First-principles data

DFT-PBEsol gives Cs₂TeCl₄I₂ (space group I4/mmm) (under an applied pressure of 3 GPa) a total (electronic + ionic) dielectric constant of 9.5. DFT-HSE06 gives NaGaO₂ (space group R3m) a mean atomic volume of 10.4 Å³ per atom. As measured, NaGaO2 (Pna21) has a volume of 13.12 Å³/atom (diffraction). r²SCAN+D3(BJ) predicts that CaHN (space group I4mm) has a lowest zone-center optical phonon frequency (negative if imaginary) of 262.3 1/cm, an ε∞ (isotropic average) of 4.192, a directionally averaged long-wavelength refractive index of 2.047 and a birefringence n∥ − n⊥ relative to the optic axis of -0.030. DFT-HSE06 gives TiMoCSi (space group Pmm2) a formation energy from the elements of -0.22 eV/atom. DFT (LDA) gives NaCa₂PO (space group P4/mmm) a modulus of rigidity (Hill average) of 55.64 GPa, an E_Hill of 132.8 GPa, an elastic modulus C11 of 161.8 GPa, an elastic modulus C12 of 41.46 GPa and an elastic modulus C13 of 20.44 GPa. HISS gives TiTaSi (space group P4/nmm) a computed energy band gap of 0.00 eV. DFT-PBEsol predicts that Hf₂CuIr (space group Fm3̄m) has a computed energy band gap of 0.00 eV. DFT-HSE06 gives SrBiS₂Cl (space group C2/m) a computed smallest direct gap of 2.797 eV. r²SCAN+D3(BJ) predicts that HfZrS4 (space group P2/m) has an average distance between Hf and its 6 nearest neighbours of 2.542 Å and an average distance between Zr and its 6 nearest neighbours of 2.562 Å. DFT-HSE06 gives K₃Au₂Br (space group P4/mmm) a computed energy band gap of 0.49 eV. MACE-MPA-0 (machine-learned potential) gives Sr₃ZnO₄ (space group Cmmm) (remark: without LO-TO splitting) a highest phonon wavenumber at q = 0 (without LO–TO splitting) of 469 1/cm. LAK gives La2NiRhGe6 (space group Amm2) (remark: doubtful: it includes the strain energy of another functional's geometry) a formation energy from the elements of -0.61 eV/atom.